Calculated properties

## SSeSn [#160], cell parameters taken from WSSe
r2SCAN+D3(BJ) results
calculated band gap: 0.00 eV
experiment: SSeSn (alloy, P-3m1): band gap 1.59 eV (nanostructure, diffuse reflectance)

## BeHgS3SeZn2 [#8]
r2SCAN+rVV10 results
atomic volume: 20.2 A^3/atom

## Ca3NSb2Sc [#71], +1% [010] uniaxial strain
HSE results
atomic volume: 24.4 A^3/atom

## Li2S2SiTe2Zn [#5]
SG4 results
atomic volume: 22.7 A^3/atom

## C7H8N2O2 [#2]
DSH results
calculated band gap: 4.58 eV

## Pb3S2Br2 [C2/m]
GGA-PBEsol results
remark: doubtful
mean electronic dielectric constant ε∞: 7.938
n_avg (long-wavelength limit, mean over directions): 2.817

## Ba3CoLa6Ni2 [#162]
GGA-PBEsol results
DOS near EF (about ±0.4 eV): 1.171 states/eV per atom
shear modulus (VRH average): 8.20 GPa
E_VRH: 21.79 GPa
C11: 37.41 GPa
C12: 23.42 GPa
C13: 11.29 GPa

## GeIn4Sb2Se [#121]
PET-MAD-S 1.6 (machine-learned potential) results
atomic volume: 32.2 A^3/atom

## N2OScTa [#99]
BEEF-vdW results
atomic volume: 14.4 A^3/atom

## MgSbTe2Cl [C2/m]
GGA-PBEsol results
incompressibility: 26 GPa

## half-Heusler HfPbPt [#216]
vdW-DF3-opt2 results
calculated band gap: 0.74 eV

## HfIn2Rh4Si [#123]
WC results
DOS near EF (about ±0.2 eV): 0.482 states/eV per atom

## Al7As8In [#164]
r²SCAN results
reflectance at 589 nm: 56.35 %
RI at 589 nm: 4.923
k (589 nm): 3.168
RI at 193 nm: 1.077
k (193 nm): 2.935

## AuCoGeMn [#216], cell parameters taken from MnRhCoGe
r2SCAN-L results
DOS near EF (about ±0.2 eV): 0.892 states/eV per atom
⟨vF⟩: 3.182 10⁵ m/s
spin polarization ratio near the Fermi energy: -50.42 %
maximum local spin moment: 3.522 μB

## C2GeSi3 [#36], +1% [100] uniaxial strain, lateral dimensions fixed
HSE results
calculated direct band gap: 2.191 eV
hole effective mass (harmonic mean over directions): 0.679 mₑ
strain energy: 1.413 meV/atom
uniaxial stress (tension positive): 3.486 GPa

## BiGaIr2Nb2 [#122], cell parameters taken from Nb2Co2GaBi
GGA-PBEsol results
remark: doubtful
conduction-band effective mass: 0.19 mₑ

## As3LiO8 [#12]
HSE results
calculated band gap: 3.17 eV

## Al2N4ScY [#119]
PET-MAD-S 1.6 (machine-learned potential) results
remark: without LO-TO splitting
top zone-centre optical mode: 679 1/cm

## β-O [R-3m], -1% biaxial strain in the (0001) plane
TM results
conduction-band effective mass: 2.94 mₑ

## Ni2O6TaY [#146]
TASK results
remark: doubtful
conduction-band effective mass: 3.82 mₑ

## Cu7Ge2V [#139]
GGA-PBEsol results
DOS near EF (about ±0.2 eV): 0.595 states/eV per atom
spin polarization ratio near the Fermi energy: 22.84 %
maximum local spin moment: 1.958 μB

## InMnRh2 [#123], +2% biaxial strain parallel to (001)
SevenNet-0 (machine-learned potential) results
lowest optical-branch frequency at the BZ center (negative for an imaginary mode): 113.6 1/cm

## F6GaK2Li [#225]
DD-r2SCANH results
calculated band gap: 12.66 eV

## Y2N [P63mc]
PET-OMat-S (machine-learned potential) results
atomic volume: 21.0 A^3/atom

## OS2Y2 [#129]
r2SCAN+D3(BJ) results
C11: 167.6 GPa
C12: 50.69 GPa
C13: 43.64 GPa
C33: 130.9 GPa
C44: -4.20 GPa

## WC-type NbN [P-6m2], at 1.5 GPa
GGA-PBEsol results
calculated band gap: 0.00 eV
experiment: NbN (Fm-3m) at ambient pressure: band gap 0 eV (a metal, no gap)

## CuRuSrZn [#160]
vdW-DF-cx results
remark: doubtful: it includes the strain energy of another functional's geometry
ΔEf: 0.11 eV atom⁻¹

## C2GaGeMo4 [#187], -4.5% [0001] uniaxial strain
r²SCAN results
DOS near EF (about ±0.2 eV): 0.492 states/eV per atom
strain energy: 14.51 meV/atom
uniaxial stress (tension positive): -7.139 GPa

## C4H5N3O2 [#1], pressure: 6 GPa
vdW-DF-cx results
hole effective mass (harmonic mean over directions): 1.504 mₑ

## Au5GePb [#123]
LDA results
lowest optical-branch frequency at the BZ center (negative for an imaginary mode): 41.80 1/cm

## MgHfBi [P4/nmm]
PET-OMat-S (machine-learned potential) results
lowest optical-branch frequency at the BZ center (negative for an imaginary mode): 50.97 1/cm

## Hf5In3 [Cmmm]
HSE12s results
calculated band gap: 0.00 eV